{"compound": "In3Ir2", "space_group": "P-3m1", "system": "(0001) slab, 22.0 Å thick layer", "method": "r2SCAN", "E_vac − EF [eV]": 4.36}
{"compound": "InAuAs2", "space_group": "C2/m", "system": "neutral In-on-As antisite, 36-atom cell", "method": "HSE06", "density of electronic states g(E) within roughly 0.4 eV on either side of the Fermi level [states/eV per atom]": 0.221}
{"compound": "Sc2ZrGa2", "space_group": "P4/mbm", "system": "(100) surface, 11.4 Å film", "method": "HSE06", "E_vac − EF [eV]": 3.60}
{"compound": "Mg2O7Zn5", "space_group": "Imm2", "method": "HSE06", "calculated maximum bandgap in the neighbourhood of the Fermi energy [eV]": 2.856, "calculated ε(lowest unoccupied) − ε(highest occupied) [eV]": 2.856}
{"compound": "AlGe2La", "space_group": "Cmcm", "method": "PET-OMAD-S (machine-learned potential)", "remark": "without LO-TO splitting", "highest phonon wavenumber at q = 0 (without LO–TO splitting) [cm⁻¹]": 322}
{"compound": "Al3GaGe4O14", "space_group": "P1", "method": "HSE06", "calculated E_gap [eV]": 5.36}
{"compound": "HfFe2Al", "space_group": "P4/mmm", "system": "neutral Fe-on-Hf antisite, 32-atom cell", "method": "PBEsol", "remark": "doubtful: two programs disagree under PBEsol", "cell spin magnetic moment [Bohr magnetons]": 7.066}
{"compound": "MoGe2", "space_group": "Pnma", "method": "TPSS", "volume [Å3/atom]": 15.8, "experiment": "volume = 15.65 Å³/atom (diffraction)"}
{"compound": "BaSSe2", "space_group": "P-42_1m", "system": "(100) slab, 7.1 Å thick layer", "method": "r2SCAN", "electron affinity (EA) [eV]": 3.85}
{"compound": "In8Pt6Si", "space_group": "R-3", "method": "r2SCAN", "C33 [GPa]": 198.2, "C44 [GPa]": 57.92, "νH": 0.338, "polycrystalline longitudinal sound velocity [km/s]": 3.998, "S-wave velocity of the polycrystalline material [km/s]": 1.976, "Debye temperature from elastic constants [K]": 245.3}
{"compound": "CoNb2Ni3", "space_group": "P6_3/mmc", "system": "ruthenium-for-cobalt substitution (Ru_{Co}), 1 in every 6 substituted", "method": "r²SCAN+rVV10", "density of electronic states g(E) within roughly 0.4 eV on either side of the Fermi level [states/eV per atom]": 1.203, "DOS spin polarization near EF [%]": 1.38, "largest atomic spin magnetic moment [Bohr magnetons]": 1.640}
{"compound": "AsMgPt", "space_group": "F-43m", "system": "neutral vacant magnesium site (Va_{Mg}), 48 atoms per supercell", "method": "PBEsol+SOC", "density of electronic states g(E) within roughly 0.4 eV on either side of the Fermi level [states/eV per atom]": 0.415}
{"compound": "Hf2ZrNi", "space_group": "P4/mmm", "system": "(110) surface, 8.9 Å film", "method": "WC", "remark": "doubtful: it includes the strain energy of another functional's geometry", "surface formation energy [J m-2]": 1.95}
{"compound": "AlCl3", "system": "tin-for-aluminum substitution (Sn_{Al}) in a sheet, 1 in every 8 substituted", "method": "mBEEF", "ionization energy [eV]": 6.26}
{"compound": "NbNiSi", "space_group": "Pnma", "method": "vdW-DF-cx", "remark": "doubtful: it includes the strain energy of another functional's geometry", "ΔHf [eV atom⁻¹]": -0.75}
{"compound": "Al2Co2Cu", "space_group": "I4/mmm", "system": "neutral vacant copper site (Va_{Cu}), relative to the pure elements, supercell of 25 atoms", "method": "r2SCAN", "remark": "doubtful: it includes the strain energy of another functional's geometry", "energy of formation [eV]": 0.36}